According to HSE06, Be2Mg2Se3Te (R3m) (+1% uniaxial strain along [1-100]) has a calculated Eg (direct) of 1.988 eV.
At the HSE06 level, SrThBr6 (R-3) (+2% biaxial strain in the (0001) plane, other dimensions held) shows a calculated Eg (direct) of 5.581 eV.
According to MGGAC, CdAlSbS (R3m) has a calculated Eg (direct) of 1.283 eV.
According to HSE06, stannite Cu2CdSiTe4 (I-42m) (+3% biaxial strain in the (110) plane, other dimensions held) has a calculated Eg (direct) of 1.046 eV, a ΔE vs. the undeformed cell of 17.30 meV/atom and an average in-plane stress (σxx + σyy)/2 (tensile > 0) of 3.044 GPa.
In experiments on BN (hexagonal (layered), P63/mmc), the smallest direct gap is 6.42 eV (film, 300 K, photocurrent excitation spectroscopy). At the rMGGAC level, BN (boron nitride) (Fmm2) (-1% biaxial strain in the (010) plane) shows a calculated Eg (direct) of 5.701 eV.
According to r²SCAN+D3(BJ), NiO2 (nickel dioxide) (P6_3mc) (-1.5% biaxial strain in the (0001) plane) has a calculated Eg (direct) of 1.644 eV.
At the HSE06 level, SnGeO2 (P4/nmm) (-1% uniaxial strain along [100]) shows a calculated Eg (direct) of 2.659 eV.
In the lab, RuSi (P213) shows a band gap of 0.31 eV (activated resistivity). At the HSE06 level, B20 ruthenium monosilicide shows a calculated Eg (direct) of 0.772 eV.